Calculated properties

## monoclinic ordered Al0.5Ga0.5Te [Cm, monoclinic]
rVV10 results
remark: doubtful: it relaxed to a cell whose proportions differ from the given one's by over 8%
volume per atom: 31.9 Å³ per atom

## orthorhombic ZnCd2SeTe2 [Cmc21, orthorhombic]
Stillinger-Weber (force field) results
volume per atom: 29.8 Å³ per atom

## orthorhombic Ir3Mn3Zr3Si2Ge [Imm2, orthorhombic]
SevenNet-l3i5 (machine-learned potential) results
volume per atom: 14.7 Å³ per atom

## monoclinic Sn2VO6 [C2/m, monoclinic]
HISS results
volume per atom: 11.5 Å³ per atom

## tetragonal RbBrF [I4/mmm, tetragonal]
HSE06 results
volume per atom: 27.6 Å³ per atom

## tetragonal Au2IrMg3 [P4/mmm, tetragonal]
PBEsol results
volume per atom: 16.3 Å³ per atom

## tetragonal AuRhNb [I4mm, tetragonal]
PET-MAD-S 1.6 (machine-learned potential) results
volume per atom: 16.4 Å³ per atom

## tetragonal Al5Ni3PtRu [P4mm, tetragonal]
PBEsol results
volume per atom: 12.6 Å³ per atom

## trigonal ordered Al0.25Ga0.75SF [P3m1, trigonal]
HSE06+D3 results
volume per atom: 19.4 Å³ per atom

## orthorhombic Bi2SiO5 [Cmc21, orthorhombic]
HSE06 results
volume per atom: 14.1 Å³ per atom

## Bi3Te2Se2 [C2/m]
PBEsol results
volume per atom: 32.3 Å³ per atom

## Hf3ZrCN2 [R3m]
PBEsol results
volume per atom: 13.4 Å³ per atom

## monoclinic ordered Cd0.6Zn0.4Se0.2S0.8 [Cm, monoclinic]
MACE-MPA-0 (machine-learned potential) results
volume per atom: 24.4 Å³ per atom

## tetragonal PdPt4Ru [P4/mmm, tetragonal]
HSE12 results
remark: doubtful: the cells may be in different spin or electronic states, so their differences needn't come from the stated change
volume per atom: 14.7 Å³ per atom

## triclinic ordered KInAs0.25P0.75 [P1, triclinic]
HSE06 results
volume per atom: 29.8 Å³ per atom

## orthorhombic Sn2InNi5 [Cmmm, orthorhombic]
HSE06 results
volume per atom: 13.9 Å³ per atom

## LaRh4Ge2 [P42/mnm]
r2SCAN results
volume per atom: 16.8 Å³ per atom

## tetragonal Ir2Nb2Ca [I4/mmm, tetragonal]
HSE06 results
volume per atom: 20.4 Å³ per atom

## CdAlAsSe [R3m]
HSE06 results
volume per atom: 25.5 Å³ per atom

## orthorhombic AlCuSSe [Ama2, orthorhombic]
HSE06 results
volume per atom: 20.3 Å³ per atom

## rhombohedral Hf3O [R-3c, rhombohedral]
MACE-MPA-0 (machine-learned potential) results
volume per atom: 17.1 Å³ per atom

## Ni2CuSn [Pmmm]
HSE06 results
volume per atom: 13.1 Å³ per atom
expt.: Ni2CuSn (Fm-3m): volume = 13.05 Å³/atom (diffraction)

## orthorhombic TiMo5Nb6 [Immm, orthorhombic]
r2SCAN results
volume per atom: 16.8 Å³ per atom

## orthorhombic AlPd2Ba [Pmmn, orthorhombic]
r2SCAN results
volume per atom: 23.9 Å³ per atom

## orthorhombic SnSc4S3 [Cmmm, orthorhombic]
HSE06 results
volume per atom: 19.4 Å³ per atom

## tetragonal NiNbSi [P4/nmm, tetragonal]
r²SCAN+rVV10 results
volume per atom: 13.4 Å³ per atom

## monoclinic Bi4ScSbTe9 [Cm, monoclinic]
SevenNet-l3i5+D3(BJ) (machine-learned potential) results
volume per atom: 32.5 Å³ per atom

## cubic FeTi3 [Pm-3n, cubic]
r2SCAN results
volume per atom: 14.7 Å³ per atom

## orthorhombic Ga6AuRu5 [Immm, orthorhombic]
PBEsol results
volume per atom: 13.7 Å³ per atom

## orthorhombic AlZn2Pt5 [Pbam, orthorhombic]
PBEsol results
volume per atom: 14.3 Å³ per atom

## orthorhombic Bi2Ti [Fddd, orthorhombic]
r2SCAN results
volume per atom: 24.3 Å³ per atom

## ZnCdSi2As4 [I-4]
HSE06 results
volume per atom: 22.8 Å³ per atom